RPBE gives tetragonal Ca2 Pb3 Sn3 (space group P-4m2, No. 115) (remark: doubtful: it includes the strain energy of another functional's geometry) a formation energy of -0.31 eV/atom.
DFT (r2SCAN) gives the (100) surface of WHfO4 (space group Pmmm) (7.6 Å film) (remark: doubtful: it includes the strain energy of another functional's geometry) a surface energy of 1.62 J/m2.
DFT (PBE) predicts that Ga$_\text{Si}$ (site 4 of 5) in trigonal C6 Si5 Ta1 (space group P3m1, No. 156) (1 in 20) has a density of states within about 0.4 eV of the Fermi level of 0.178 states/eV per atom.
optB86b-vdW gives Sn3Si3Ge2 (space group P1) a density of states within about 0.4 eV of the Fermi level of 0.283 states/eV per atom.
DFT (r2SCAN) predicts that Nb substituting for Ta in TaV4Cr (space group F-43m) (1 in 4) has a density of states within about 0.4 eV of the Fermi level of 0.612 states/eV per atom.
optB86b-vdW gives a (111) surface slab of Ag2 O1 (about 8 Å thick) an electron affinity of 4.59 eV.
mBJ predicts that V$_\text{In}^{×}$ in rhombohedral ordered Al$_{0.5}$In$_{0.5}$N (space group R3m, No. 160) (28-atom cell) has a net spin moment of the cell of 3 μB and a largest spin moment on one atom of 0.583 μB.
DFT (LDA) gives an ultrathin sheet of orthorhombic GeS (2 layers) an ionization energy of 5.13 eV. When GeS (orthorhombic (GeS-type, Pnma)) is measured, the ionisation energy is 5.7 eV (photoemission).
DFT (PBEsol) predicts that V$_\text{Al}^{×}$ in tetragonal Al1 Zr2 (space group I4/mcm, No. 140) (24-atom cell) has a density of states within about 0.4 eV of the Fermi level of 1.081 states/eV per atom.
PET-OMAD-S (machine-learned potential) gives monoclinic Se1 Sn1 Te3 W1 (space group C2/m, No. 12) (remark: doubtful: it relaxed to a cell whose proportions differ from the given one's by over 8%) a transverse speed of sound in a polycrystal of 1.245 km/s and an elastic Debye temperature of 132.0 K.
DFT (PBEsol) predicts that YMnAl (space group P4/nmm) has a lattice constant a of 4.187 Å, a lattice constant c of 6.751 Å, a density of 4.794 g/cm³, a mean distance to the nearest neighbour of 2.667 Å and a shortest distance between two atoms of 2.502 Å.
DFT (r2SCAN) predicts that C substituting for P in NiAs-type AlP (space group P63/mmc) (under -0.5% of biaxial strain in the (0001) plane, 1 in 36) (remark: doubtful) has a density of states within about 0.4 eV of the Fermi level of 0.158 states/eV per atom.
SevenNet-0 (machine-learned potential) predicts that the (11-20) trigonal As2 Mn2 Sr1 surface (space group P-3m1, No. 164) (5.9 Å film) (remark: not the ground state) has a surface energy of 0.68 J/m2.
PBEsol+D3 gives C substituting for N in LaN3O6 (space group R3m) (6.67% C) (remark: doubtful) a net spin moment of the cell of 0.001 μB and a largest spin moment on one atom of 0.001 μB.
DFT (PBE) predicts that the (11-20) surface of ZnSiBi2 (space group R3m) (9.0 Å film) (remark: doubtful) has a density of states within about 0.2 eV of the Fermi level of 0.207 states/eV per atom.
DFT (PBEsol) gives TiHfCN (space group R3m) a volume of 10.8 Å³/atom.
DFT (PBEsol) predicts that monoclinic Ga4 N1 P3 (space group Cm, No. 8) (remark: doubtful: it relaxed to a cell whose proportions differ from the given one's by over 8%) has a density of states within about 0.4 eV of the Fermi level of 0.068 states/eV per atom and an energy of mixing from GaP and GaN in the R-3m structure of 38.81 meV/atom.
DFT (PBEsol) gives In$_\text{Sc}^{×}$ in trigonal In1 N3 Sc1 Y1 (space group P3m1, No. 156) (24-atom cell, from the pure elements) a formation energy of 4.41 eV.
DFT (r2SCAN) predicts that Ir$_\text{Si}^{×}$ (5-fold site) in tetragonal Ir1 La1 Si3 (space group I4mm, No. 107) (25-atom cell) has a mean outward shift of the defect site's first shell of neighbours of -0.008 Å and a largest shift of a host atom of 0.046 Å.
mBJ predicts that orthorhombic C1 Ge1 Si1 Sn1 (space group Pmn2$_{1}$, No. 31) has a calculated widest gap near the Fermi level of 0.765 eV and a calculated gap between filled and empty levels of 0.765 eV.
DFT (PBEsol) predicts that the (11-20) trigonal ordered AlP$_{0.5}$As$_{0.5}$ surface (space group P3m1, No. 156) (5.9 Å film) has an ionization energy of 5.58 eV.
DFT (PBEsol) predicts that V$_\text{Ge}^{×}$ in orthorhombic ordered Sn$_{0.5}$Ge$_{0.5}$O$_{2}$ (space group Cmmm, No. 65) (24-atom cell) (remark: doubtful) has a net spin moment of the cell of 3.988 μB.
hybrid DFT (HSE06) predicts that the (11-20) trigonal Al2 Hf1 O6 Pb1 surface (space group P-3m1, No. 164) (3.5 Å film) has a calculated smallest direct gap of 3.799 eV.
DFT (PBEsol) gives Sn$_\text{Mg}$ in rhombohedral Ca2 In1 Mg3 (space group R-3m, No. 166) (1 in 12) a substitution energy of -1.01 eV.
PBE+D3 predicts that the (1 1 1) fcc Cu surface (16.8 Å film) has a density of states within about 0.2 eV of the Fermi level of 0.313 states/eV per atom.
PET-OMAD-S (machine-learned potential) gives rhombohedral Ge1 Sb2 Te4 (space group R-3m, No. 166) a formation energy of -0.03 eV/atom. In experiments on it, the formation enthalpy is -79.14 kJ/mol (layered tetradymite-like, 298 K, silver-saturated, extrapolated from 455-505 K, EMF of galvanic cells).
DFT (PBEsol) predicts that V$_\text{Ru}^{×}$ in tetragonal Al2 Ru1 (space group I4/mmm, No. 139) (under -0.5% of biaxial strain in the (001) plane, 27-atom cell, Ru-rich) has a formation energy of 2.78 eV.
MACE-MPA-0 (machine-learned potential) gives a neutral H interstitial in BaTiO3 (space group Amm2) (30-atom cell, from the pure elements) a formation energy of 0.46 eV.
DFT (PBEsol) predicts that the (1 1 0) fluorite-type Al$_{2}$Cu surface (4.0 Å film) has a surface energy of 1.41 J/m2.
DFT (PBEsol) gives the (1 1 0) tetragonal Al3 Cu1 surface (space group P4/mmm, No. 123) (9.8 Å film) a work function of 4.51 eV.
DFT (PBEsol) gives V$_\text{P}^{×}$ in trigonal Al3 As2 P1 (space group P3m1, No. 156) (under +1.2% of biaxial strain in the (0001) plane ({111} on the underlying cubic axes), 24-atom cell) (remark: doubtful: the moment doesn't fit the electron count, so bands are partly filled on this k-mesh) a net spin moment of the cell of 0.778 μB and a largest spin moment on one atom of 0.049 μB.
DFT (PBE) gives the (10-10) wurtzite GaN surface (space group P6$_{3}$mc, No. 186) (11.2 Å film) an electron affinity of 4.21 eV. Experimentally, it has an electron affinity of 4.06 eV ((10-10) face, scanning tunnelling spectroscopy in vacuum).